DFT results

According to r2SCAN+D3(BJ), FeOCl-type ZrNBr has a calculated band gap of 2.22 eV.
According to HSE, Sn3HgSe4 (R-3m) has a calculated band gap of 0.00 eV.
According to SCAN, CoAg (Pmm2) (on the lattice of CoCu) has a calculated band gap of 0.00 eV.
At the GLLB-SC level, cubic NbNaO₃ shows a calculated band gap of 3.90 eV. As measured, NbNaO3 (Pm-3m) has an optical gap of 3.29 eV (cubic, powder, polymerised gel synthesis, UV-visible absorption).
At the LDA level, ZrSSe (No. 156) shows a calculated band gap of 0.27 eV. As measured, ZrSSe (P-3m1) has a band gap of 1.46 eV (single crystal, n-type, approximate).
At the r2SCAN0 level, monoclinic Ga2S3 (Cc) (+6.75% shear strain between [100] and [010]) shows a calculated band gap of 3.66 eV. Measurements on unstrained Ga2S3 (Cc) find a band gap of 3.2 eV.
At the r²SCAN level, PtS₂ (No. 164) (remark: doubtful: so small a gap may close between the k-points) shows a calculated band gap of 0.08 eV. When PtS2 (P-3m1) is measured, the band gap is 0.95 eV (layer-type structure).
According to GGA-PBE, Zn₂MgO₃ (No. 20) has a calculated band gap of 1.47 eV. When Zn2MgO3 (alloy, P63mc) is measured, the band gap is 3.99 eV (film, optical transmission).
At the TPSS level, HfFe₂V (No. 225) shows a calculated band gap of 0.00 eV.
According to RPBE, SnRbCsClI₅ (No. 44) has a calculated band gap of 0.47 eV.
According to GGA-PBE, LaNbS4 (Cm) (at 2 GPa) has a calculated band gap of 0.00 eV.
At the optB88-vdW level, ordered Ge₀.₅Si₀.₅O₂ (No. 20) shows a calculated band gap of 4.29 eV.